Computed values

With PBE, we obtain for titanium dioxide [Fd3̄m] a static permittivity of 7.5. Experimentally, TiO2 (rutile, P42/mnm) has a static permittivity of 173 (single crystal, along the principal crystal axis).
With PBE, we obtain for alpha-cesium chloride [Pm3̄m] (-1.5% biaxial strain parallel to (111)) a static permittivity of 9.8. In the lab, unstrained CsCl (Pm-3m) shows a static permittivity of 7.2.
Calculations on Mg₄S₂SeTe [P3m1] with PBE yield a static permittivity of 7.5.
With PBE+D3(BJ), we obtain for palladium bromide [C2/c] (remark: doubtful) a static permittivity of 7.4.
With PBEsol, we obtain for beta-gallium nitride (+0.8% biaxial strain parallel to (001)) a static permittivity of 10.6. As measured, unstrained GaN (zincblende, F-43m) has a static permittivity of 9.4 (300 K).
Calculations on HfGeO4 [Cmmm] (+2% biaxial strain in the (001) plane) with LDA yield a static permittivity of 21.0.
With PBE, we obtain for beta-lithium phosphate (+0.75% biaxial strain parallel to (100)) a static permittivity of 5.8.
With PBEsol, we obtain for Na3LiS4 [P-6m2] (remark: doubtful) a static permittivity of 8.8.
With PBEsol, we obtain for LaH₂F [P6/mmm] a static permittivity of 14.0.
Calculations on lanthana [P6/mmm] (initialized in the P321 phase) with PBE yield a static permittivity of 22.5. Experiment gives La2O3 (hexagonal, P-3m1) a static permittivity of 30.
Calculations on B3 aluminum arsenide (pressure: 6 GPa) with PBE yield a static permittivity of 10.9. Experiment gives AlAs (zincblende, F-43m) at ambient pressure a static permittivity of 10.1 (300 K).
Calculations on MgZn₂O₃ [P3̄m1] (+4.5% biaxial strain parallel to (0001)) with PBEsol yield a static permittivity of 27.3.
With PBE+D3(BJ), we obtain for AlBNP [R3m] a static permittivity of 9.7.
With PBEsol, we obtain for zirconium dioxide [P4₂/nmc] a static permittivity of 50.0. Experimentally, it has a static permittivity of 26 (tetragonal, ceramic, 298 K, at 100 kHz).
Calculations on cristobalite-like boron phosphate with PBEsol yield a static permittivity of 4.9.
Calculations on GaAl4Sb5 [Imm2] (+0.75% biaxial strain in the (100) plane) with PBEsol (remark: doubtful) yield a static permittivity of 14.6.
Calculations on CdZnTe₂ [P4̄m2] with PBE (remark: doubtful) yield a static permittivity of 13.0.
Calculations on Al3P2As [Imm2] (-2.25% uniaxial strain along [001]) with PBEsol yield a static permittivity of 10.8.
Calculations on AlGa₃N₄ [P4̄3m] with PBEsol yield a static permittivity of 9.9.
Calculations on MgZnO₂ [P4/mmm] (-0.75% biaxial strain parallel to (100)) with PBE yield a static permittivity of 16.9.
Calculations on Al₃As₂Sb [I4̄m2] (+2% biaxial strain parallel to (001)) with PBE (remark: doubtful) yield a static permittivity of 12.9.
With PBEsol, we obtain for CdMg₄O₅ [I4̄m2] (ε_biax = -2.4% in the (001) plane, all other strains zero) a static permittivity of 6.5.
With PBE, we obtain for Al₃GaS₆ [R3] (+2.25% uniaxial deformation along [0001], cell otherwise fixed) a static permittivity of 20.2.
Calculations on cesium silver indium chloride double perovskite with PBEsol (remark: doubtful) yield a static permittivity of 9.9.
With PBEsol, we obtain for tetragonal yttrium oxychloride (+3% biaxial strain parallel to (001)) a static permittivity of 24.3.
With PBEsol, we obtain for aluminum oxide [R3̄] a static permittivity of 9.3. In experiments on Al2O3 (R-3c), the static permittivity is 10 (substrate, at 10 GHz).
Calculations on AlB₂N₂P [Cm] (ε_[001] = -1.5%, uniaxial) with PBE+D3(BJ) yield a static permittivity of 10.2.
With PBEsol, we obtain for ScPb₂NbO₆ [Amm2] (ε_biax = +2% in the (001) plane, all other strains zero) a static permittivity of 53.2.
With PBEsol, we obtain for β-silicon nitride (+0.8% biaxial strain parallel to (112̄0)) a static permittivity of 8.3. In the lab, unstrained Si3N4 (β, P63/m) shows a static permittivity of 7.9 (ceramic, 298 K).
With PBE, we obtain for Hf₂SnSiO₈ [I4̄m2] (+3% biaxial strain parallel to (001)) (remark: doubtful) a static permittivity of 36.9.
With PBE, we obtain for germania [P4₃2₁2] a static permittivity of 5.7. Experiment gives GeO2 (P42/mnm) a static permittivity of 14.5 (single crystal, in the basal plane, infrared reflectance).
Calculations on bismuth tellurochloride [P6₃mc] (ε_biax = +4.5% in the (0001) plane, all other strains zero) with PBE+D3(BJ) (remark: doubtful) yield a static permittivity of 28.2.